Computed values

Li3WO3N in Pmn21 (temperature: 300) was studied in Boltzmann equation in PET-MAD, on a structure that the potential relaxed and DFT didn't, where its MLIP-BTE ⟨κ_lat⟩ at 300 K equals 11.61 W/(m K), its lattice thermal conductivity along the most conductive direction at 300 K from the Boltzmann transport equation with a machine-learned potential equals 14.80 W/(m K), its phonon thermal conductivity κ_ph in the direction where it is lowest, from the Boltzmann equation with an ML potential at 300 K equals 9.43 W/(m K), its ratio of κ_L along the most conductive direction to that along the least conductive at 300 K (Boltzmann transport, ML interatomic potential) equals 1.57, its isotropic average of κ_l at 300 K in the absence of isotopic disorder (MLFF-based Boltzmann transport calculation) equals 11.76 W/(m K) and its average phonon linewidth-to-frequency ratio at 300 K from the Boltzmann transport equation with a machine-learned interatomic potential equals 1.5 %. Within Boltzmann equation in PET-MAD, on a structure that the potential relaxed and DFT didn't, Ca2BaP2 in No. 164 (temperature: 300) is found to have a MLIP-BTE ⟨κ_lat⟩ at 300 K of 4.42 W/(m K), a lattice thermal conductivity along the most conductive direction at 300 K from the Boltzmann transport equation with a machine-learned potential of 4.82 W/(m K), a phonon thermal conductivity κ_ph in the direction where it is lowest, from the Boltzmann equation with an ML potential at 300 K of 3.63 W/(m K), a ratio of κ_L along the most conductive direction to that along the least conductive at 300 K (Boltzmann transport, ML interatomic potential) of 1.33, an isotropic average of κ_l at 300 K in the absence of isotopic disorder (MLFF-based Boltzmann transport calculation) of 4.45 W/(m K) and an average phonon linewidth-to-frequency ratio at 300 K from the Boltzmann transport equation with a machine-learned interatomic potential of 1.5 %. Ag2Pt2O3 in I41/amd (temperature: 300) was studied in Boltzmann equation in PET-MAD, on a structure that the potential relaxed and DFT didn't, where its MLIP-BTE ⟨κ_lat⟩ at 300 K equals 6.21 W/(m K), its lattice thermal conductivity along the most conductive direction at 300 K from the Boltzmann transport equation with a machine-learned potential equals 7.16 W/(m K), its phonon thermal conductivity κ_ph in the direction where it is lowest, from the Boltzmann equation with an ML potential at 300 K equals 4.31 W/(m K), its ratio of κ_L along the most conductive direction to that along the least conductive at 300 K (Boltzmann transport, ML interatomic potential) equals 1.66, its isotropic average of κ_l at 300 K in the absence of isotopic disorder (MLFF-based Boltzmann transport calculation) equals 6.29 W/(m K) and its average phonon linewidth-to-frequency ratio at 300 K from the Boltzmann transport equation with a machine-learned interatomic potential equals 4.2 %. Within Boltzmann equation in PET-MAD, on a structure that the potential relaxed and DFT didn't, Ca2SrI6 in No. 162 (temperature: 300) is found to have a MLIP-BTE ⟨κ_lat⟩ at 300 K of 0.63 W/(m K), a lattice thermal conductivity along the most conductive direction at 300 K from the Boltzmann transport equation with a machine-learned potential of 0.65 W/(m K), a phonon thermal conductivity κ_ph in the direction where it is lowest, from the Boltzmann equation with an ML potential at 300 K of 0.61 W/(m K), a ratio of κ_L along the most conductive direction to that along the least conductive at 300 K (Boltzmann transport, ML interatomic potential) of 1.05, an isotropic average of κ_l at 300 K in the absence of isotopic disorder (MLFF-based Boltzmann transport calculation) of 0.64 W/(m K) and an average phonon linewidth-to-frequency ratio at 300 K from the Boltzmann transport equation with a machine-learned interatomic potential of 3.9 %. Within Boltzmann equation in PET-MAD, on a structure that the potential relaxed and DFT didn't, PdTeO3 in Pnma (temperature: 300) is found to have a MLIP-BTE ⟨κ_lat⟩ at 300 K of 4.16 W/(m K), a lattice thermal conductivity along the most conductive direction at 300 K from the Boltzmann transport equation with a machine-learned potential of 4.84 W/(m K), a phonon thermal conductivity κ_ph in the direction where it is lowest, from the Boltzmann equation with an ML potential at 300 K of 2.89 W/(m K), a ratio of κ_L along the most conductive direction to that along the least conductive at 300 K (Boltzmann transport, ML interatomic potential) of 1.67, an isotropic average of κ_l at 300 K in the absence of isotopic disorder (MLFF-based Boltzmann transport calculation) of 4.20 W/(m K) and an average phonon linewidth-to-frequency ratio at 300 K from the Boltzmann transport equation with a machine-learned interatomic potential of 2.3 %. Experiment gives AlTaO4 (C2/m) a thermal conductivity of 3.9 W/(m K) (polycrystal, 94.5% dense, 298 K, laser flash with DSC heat capacity). AlTaO4 in I41md (temperature: 300, grain: 20) was studied in Boltzmann equation in PET-MAD, on a structure that the potential relaxed and DFT didn't, where its MLIP-BTE ⟨κ_lat⟩ at 300 K equals 12.11 W/(m K), its lattice thermal conductivity along the most conductive direction at 300 K from the Boltzmann transport equation with a machine-learned potential equals 14.33 W/(m K), its phonon thermal conductivity κ_ph in the direction where it is lowest, from the Boltzmann equation with an ML potential at 300 K equals 10.99 W/(m K), its ratio of κ_L along the most conductive direction to that along the least conductive at 300 K (Boltzmann transport, ML interatomic potential) equals 1.30, its isotropic average of κ_l at 300 K in the absence of isotopic disorder (MLFF-based Boltzmann transport calculation) equals 12.11 W/(m K) and its average phonon linewidth-to-frequency ratio at 300 K from the Boltzmann transport equation with a machine-learned interatomic potential equals 1.8 %. KZnAs in P63/mmc (temperature: 300) was studied in Boltzmann equation in PET-MAD, on a structure that the potential relaxed and DFT didn't, where its MLIP-BTE ⟨κ_lat⟩ at 300 K equals 4.75 W/(m K), its lattice thermal conductivity along the most conductive direction at 300 K from the Boltzmann transport equation with a machine-learned potential equals 6.33 W/(m K), its phonon thermal conductivity κ_ph in the direction where it is lowest, from the Boltzmann equation with an ML potential at 300 K equals 1.60 W/(m K), its ratio of κ_L along the most conductive direction to that along the least conductive at 300 K (Boltzmann transport, ML interatomic potential) equals 3.95, its isotropic average of κ_l at 300 K in the absence of isotopic disorder (MLFF-based Boltzmann transport calculation) equals 4.85 W/(m K) and its average phonon linewidth-to-frequency ratio at 300 K from the Boltzmann transport equation with a machine-learned interatomic potential equals 1.5 %. BaPdS2 in Cmcm (temperature: 300) was studied in Boltzmann equation in PET-MAD, on a structure that the potential relaxed and DFT didn't, where its MLIP-BTE ⟨κ_lat⟩ at 300 K equals 2.30 W/(m K), its lattice thermal conductivity along the most conductive direction at 300 K from the Boltzmann transport equation with a machine-learned potential equals 3.28 W/(m K), its phonon thermal conductivity κ_ph in the direction where it is lowest, from the Boltzmann equation with an ML potential at 300 K equals 1.66 W/(m K), its ratio of κ_L along the most conductive direction to that along the least conductive at 300 K (Boltzmann transport, ML interatomic potential) equals 1.98, its isotropic average of κ_l at 300 K in the absence of isotopic disorder (MLFF-based Boltzmann transport calculation) equals 2.33 W/(m K) and its average phonon linewidth-to-frequency ratio at 300 K from the Boltzmann transport equation with a machine-learned interatomic potential equals 2.4 %. Within Boltzmann equation in PET-MAD, on a structure that the potential relaxed and DFT didn't, Bi3InCaBa2 in No. 64 (temperature: 300) is found to have a MLIP-BTE ⟨κ_lat⟩ at 300 K of 0.48 W/(m K), a lattice thermal conductivity along the most conductive direction at 300 K from the Boltzmann transport equation with a machine-learned potential of 0.57 W/(m K), a phonon thermal conductivity κ_ph in the direction where it is lowest, from the Boltzmann equation with an ML potential at 300 K of 0.41 W/(m K), a ratio of κ_L along the most conductive direction to that along the least conductive at 300 K (Boltzmann transport, ML interatomic potential) of 1.41, an isotropic average of κ_l at 300 K in the absence of isotopic disorder (MLFF-based Boltzmann transport calculation) of 0.48 W/(m K) and an average phonon linewidth-to-frequency ratio at 300 K from the Boltzmann transport equation with a machine-learned interatomic potential of 4.6 %. Within Boltzmann equation in PET-MAD (on a structure that the potential relaxed and DFT didn't), RuTiTe in No. 216 (temperature: 300) is found to have a MLIP-BTE ⟨κ_lat⟩ at 300 K of 18.60 W/(m K), a lattice thermal conductivity along the most conductive direction at 300 K from the Boltzmann transport equation with a machine-learned potential of 18.60 W/(m K), a phonon thermal conductivity κ_ph in the direction where it is lowest, from the Boltzmann equation with an ML potential at 300 K of 18.6 W/(m K), a ratio of κ_L along the most conductive direction to that along the least conductive at 300 K (Boltzmann transport, ML interatomic potential) of 1.00, an isotropic average of κ_l at 300 K in the absence of isotopic disorder (MLFF-based Boltzmann transport calculation) of 19.70 W/(m K) and an average phonon linewidth-to-frequency ratio at 300 K from the Boltzmann transport equation with a machine-learned interatomic potential of 0.3 %. Within Boltzmann equation in PET-MAD, on a structure that the potential relaxed and DFT didn't, PdPt3S4 in Pmmm (temperature: 300) is found to have a MLIP-BTE ⟨κ_lat⟩ at 300 K of 41.74 W/(m K), a lattice thermal conductivity along the most conductive direction at 300 K from the Boltzmann transport equation with a machine-learned potential of 50.40 W/(m K), a phonon thermal conductivity κ_ph in the direction where it is lowest, from the Boltzmann equation with an ML potential at 300 K of 28.75 W/(m K), a ratio of κ_L along the most conductive direction to that along the least conductive at 300 K (Boltzmann transport, ML interatomic potential) of 1.75, an isotropic average of κ_l at 300 K in the absence of isotopic disorder (MLFF-based Boltzmann transport calculation) of 43.78 W/(m K) and an average phonon linewidth-to-frequency ratio at 300 K from the Boltzmann transport equation with a machine-learned interatomic potential of 0.3 %. Within Boltzmann equation in PET-MAD, on a structure that the potential relaxed and DFT didn't, Pd3Rb2Se4 in No. 70 (temperature: 300) is found to have a MLIP-BTE ⟨κ_lat⟩ at 300 K of 0.87 W/(m K), a lattice thermal conductivity along the most conductive direction at 300 K from the Boltzmann transport equation with a machine-learned potential of 1.24 W/(m K), a phonon thermal conductivity κ_ph in the direction where it is lowest, from the Boltzmann equation with an ML potential at 300 K of 0.23 W/(m K), a ratio of κ_L along the most conductive direction to that along the least conductive at 300 K (Boltzmann transport, ML interatomic potential) of 5.28, an isotropic average of κ_l at 300 K in the absence of isotopic disorder (MLFF-based Boltzmann transport calculation) of 0.89 W/(m K) and an average phonon linewidth-to-frequency ratio at 300 K from the Boltzmann transport equation with a machine-learned interatomic potential of 2.4 %. barium gallate (BaGa2O4) in No. 40 (temperature: 300) was studied in Boltzmann equation in PET-MAD, on a structure that the potential relaxed and DFT didn't, where its MLIP-BTE ⟨κ_lat⟩ at 300 K equals 1.70 W/(m K), its lattice thermal conductivity along the most conductive direction at 300 K from the Boltzmann transport equation with a machine-learned potential equals 1.92 W/(m K), its phonon thermal conductivity κ_ph in the direction where it is lowest, from the Boltzmann equation with an ML potential at 300 K equals 1.46 W/(m K), its ratio of κ_L along the most conductive direction to that along the least conductive at 300 K (Boltzmann transport, ML interatomic potential) equals 1.32, its isotropic average of κ_l at 300 K in the absence of isotopic disorder (MLFF-based Boltzmann transport calculation) equals 1.70 W/(m K) and its average phonon linewidth-to-frequency ratio at 300 K from the Boltzmann transport equation with a machine-learned interatomic potential equals 4.8 %. Within Boltzmann equation in PET-MAD, on a structure that the potential relaxed and DFT didn't, platinum(II) sulfide (PtS) in No. 131 (temperature: 300) is found to have a MLIP-BTE ⟨κ_lat⟩ at 300 K of 59.61 W/(m K), a lattice thermal conductivity along the most conductive direction at 300 K from the Boltzmann transport equation with a machine-learned potential of 62.43 W/(m K), a phonon thermal conductivity κ_ph in the direction where it is lowest, from the Boltzmann equation with an ML potential at 300 K of 53.96 W/(m K), a ratio of κ_L along the most conductive direction to that along the least conductive at 300 K (Boltzmann transport, ML interatomic potential) of 1.16, an isotropic average of κ_l at 300 K in the absence of isotopic disorder (MLFF-based Boltzmann transport calculation) of 61.85 W/(m K) and an average phonon linewidth-to-frequency ratio at 300 K from the Boltzmann transport equation with a machine-learned interatomic potential of 0.3 %. Within Boltzmann equation in PET-OMAD, on a structure that the potential relaxed and DFT didn't, ScAuBeS3 in No. 156 (temperature: 300) is found to have a MLIP-BTE ⟨κ_lat⟩ at 300 K of 5.23 W/(m K), a lattice thermal conductivity along the most conductive direction at 300 K from the Boltzmann transport equation with a machine-learned potential of 6.80 W/(m K), a phonon thermal conductivity κ_ph in the direction where it is lowest, from the Boltzmann equation with an ML potential at 300 K of 2.08 W/(m K), a ratio of κ_L along the most conductive direction to that along the least conductive at 300 K (Boltzmann transport, ML interatomic potential) of 3.28, an isotropic average of κ_l at 300 K in the absence of isotopic disorder (MLFF-based Boltzmann transport calculation) of 5.29 W/(m K) and an average phonon linewidth-to-frequency ratio at 300 K from the Boltzmann transport equation with a machine-learned interatomic potential of 3.3 %. Within Boltzmann equation in PET-OMAD, on a structure that the potential relaxed and DFT didn't, potassium cuprate(III) (KCuO2) in No. 63 (temperature: 300) is found to have a MLIP-BTE ⟨κ_lat⟩ at 300 K of 4.36 W/(m K), a lattice thermal conductivity along the most conductive direction at 300 K from the Boltzmann transport equation with a machine-learned potential of 9.38 W/(m K), a phonon thermal conductivity κ_ph in the direction where it is lowest, from the Boltzmann equation with an ML potential at 300 K of 1.66 W/(m K), a ratio of κ_L along the most conductive direction to that along the least conductive at 300 K (Boltzmann transport, ML interatomic potential) of 5.65, an isotropic average of κ_l at 300 K in the absence of isotopic disorder (MLFF-based Boltzmann transport calculation) of 4.41 W/(m K) and an average phonon linewidth-to-frequency ratio at 300 K from the Boltzmann transport equation with a machine-learned interatomic potential of 3.4 %.